Computed values

Compound & Symmetry & Case & Functional & Result & lab value \\
\hline
Rb3Bi2Br9 & P1 & - & r²SCAN+rVV10 & total magnetic moment per atom 0.00 μ_B/atom & - \\
CoFeO$_5$P & #74 & - & r²SCAN & average volume per atom 11.0 Å³/atom & CoFeO5P (Pnma): volume 10.90 Å³/atom (diffraction) \\
Hf2Ni21Be6 & Fm-3m & - & r²SCAN & crystallographic density D$_x$ 9.00 g/cc; ΔE vs. competing phases 109 meV atom⁻¹; cohesive energy of the solid 4.81 eV/atom; DOS at the Fermi level 0.73 per eV per atom & - \\
SrPd2As2 & I4/mmm & - & isotropic Eliashberg theory in PBEsol & superconducting transition temperature from isotropic Eliashberg theory 1.6 K & superconducting temperature 0.92 K (from the jump in heat capacity, on a single crystal) \\
CsSe$_4$Ti$_2$ & #166 & ISPIN = 1 & PBE & crystallographic density D$_x$ 4.47 g/cc; cohesive energy of the solid 4.36 eV/atom; DOS at the Fermi level 0.55 per eV per atom & - \\
Br$_3$GeRb & #74 & - & r²SCAN+rVV10 & formation energy per atom -1.17 eV/atom & - \\
O$_4$PbTa & #9 & - & r²SCAN+rVV10 & average volume per atom 13.3 Å³/atom & - \\
ScV2H7 & Cmcm & - & r²SCAN & total magnetic moment per atom 0.00 μ_B/atom & - \\
ThNiAl3 & I4mm & - & r²SCAN & modulus of rigidity 68 GPa; Young's modulus (Y) 169 GPa & - \\
NiO$_4$Os & #13 & - & r²SCAN & computed band gap 0.00 eV & - \\
AsAuLa & #194 & - & r²SCAN & incompressibility 78 GPa & - \\
CsF$_7$Mo$_2$ & #123 & - & r²SCAN & crystallographic density D$_x$ 4.18 g/cc; ΔE vs. competing phases 14 meV atom⁻¹; cohesive energy of the solid 4.52 eV/atom & - \\
AsPtTb & #186 & - & r²SCAN & average volume per atom 20.3 Å³/atom & - \\
Li3CuSiSe4 & P-43m & - & HSE06 & computed band gap 0.23 eV & - \\
NaCo2S2 & I4/mmm & - & r²SCAN & largest atomic magnetic moment 2.18 μB; magnetization 0.00 T; Fermi-level spin polarization magnitude 0.0 %; energetic preference for ferromagnetism over the lowest-lying alternative ordering -6 meV per magnetic atom & - \\
O$_8$P$_4$ & #15 & - & HSE06+D3 & total magnetic moment per atom 0.00 μ_B/atom & - \\